Simulation summary

r²SCAN+rVV10 gives cadmium metavanadate in Pm, monoclinic a bulk modulus of 45 GPa.

DFT-r2SCAN gives CsTi4Hg4 in Cmmm a bulk modulus of 38 GPa.

r²SCAN+rVV10 gives matlockite (lead chlorofluoride) in P4/nmm, tetragonal a bulk modulus of 60 GPa.

DFT-r2SCAN predicts that Ti$_3$VC$_2$N$_2$ in I4/mmm, tetragonal has a bulk modulus of 293 GPa.

DFT-PBE predicts that MoMn in Pm$\bar{3}$m, cubic has a bulk modulus of 236 GPa.

r²SCAN+rVV10 gives Ba$_2$Sb in I4/mmm, tetragonal a bulk modulus of 27 GPa.

DFT-r2SCAN gives Sr$_2$Ti$_2$Sb$_2$OF$_2$ in I4/mmm, tetragonal a bulk modulus of 69 GPa.

DFT-r2SCAN predicts that NaLi$_2$NbO$_4$ in P2$_1$/m, monoclinic has a bulk modulus of 49 GPa.

DFT-r2SCAN predicts that Ti$_2$SbP in P6$_3$/mmc, hexagonal has a bulk modulus of 121 GPa.

DFT-PBE predicts that HoN in Fm-3m has a bulk modulus of 166 GPa.

DFT-r2SCAN predicts that Li$_2$BeO$_2$ in I$\bar{4}$2d, tetragonal has a bulk modulus of 109 GPa.

r²SCAN+rVV10 gives TiClF$_3$ in C2/m, monoclinic a bulk modulus of 26 GPa.

DFT-r2SCAN gives SrLa2Hg6 in P6/mmm a bulk modulus of 52 GPa.

DFT-r2SCAN gives CoGeTe in P21/c a bulk modulus of 111 GPa.

r²SCAN+rVV10 gives LuBi$_2$O$_4$I in P4/mmm, tetragonal a bulk modulus of 80 GPa.

DFT-r2SCAN predicts that LiNbOsSn in F$\bar{4}$3m, cubic has a bulk modulus of 179 GPa.

As measured, AlAsO4 (low-quartz type, P3121) has a bulk modulus of 36 GPa (single crystal, single-crystal X-ray diffraction in diamond-anvil cell). DFT-PBE predicts that aluminum arsenate in I4$_1$md, tetragonal has a bulk modulus of 196 GPa.

DFT-r2SCAN gives La3Ga in Pm-3m a bulk modulus of 41 GPa.

DFT-r2SCAN gives ZrBeB in P$\bar{6}$m2, hexagonal (spin-restricted) a bulk modulus of 175 GPa.

DFT-r2SCAN predicts that lithium cyanamide in P4$_2$/mnm, tetragonal has a bulk modulus of 48 GPa.

DFT-r2SCAN gives Lu$_4$As$_2$Te$_3$ in Immm, orthorhombic a bulk modulus of 54 GPa.

r²SCAN+rVV10 predicts that Sr(OCN)$_2$ in Fdd2, orthorhombic has a bulk modulus of 48 GPa.

DFT-r2SCAN predicts that YbPb in P4/mmm, tetragonal has a bulk modulus of 46 GPa.

DFT-r2SCAN gives Ar2NaSbF6 in Fm-3m a bulk modulus of 19 GPa.

DFT-r2SCAN predicts that LuIrGa in Pnma, orthorhombic (spin-restricted) has a bulk modulus of 142 GPa.

DFT-r2SCAN gives La$_3$Ta$_4$N$_3$ in P4/nmm, tetragonal a bulk modulus of 146 GPa.

DFT-PBE predicts that EuMgPd$_2$ in P6$_3$/mmc, hexagonal has a bulk modulus of 60 GPa.

DFT-r2SCAN predicts that Y2InGe2 in P4/mbm has a bulk modulus of 73 GPa.

DFT-r2SCAN predicts that GdAuBi in P6$_3$/mmc, hexagonal has a bulk modulus of 68 GPa.

DFT-r2SCAN gives YbPdIn$_2$ in Cmcm, orthorhombic a bulk modulus of 75 GPa.

DFT-r2SCAN predicts that NiPtF$_6$ in R$\bar{3}$, rhombohedral has a bulk modulus of 50 GPa.

DFT-PBE predicts that pentalithium aluminate in Pmmn, orthorhombic has a bulk modulus of 80 GPa.